Computed values

formula  space group  method  computed bandgap energy [eV]  observed
rhombohedral GaAlO3  R3m, no. 160  HSE06@PBE  3.64  GaAlO3 (alloy, R-3c): band gap = 6.45 eV (film, XPS energy-loss onset)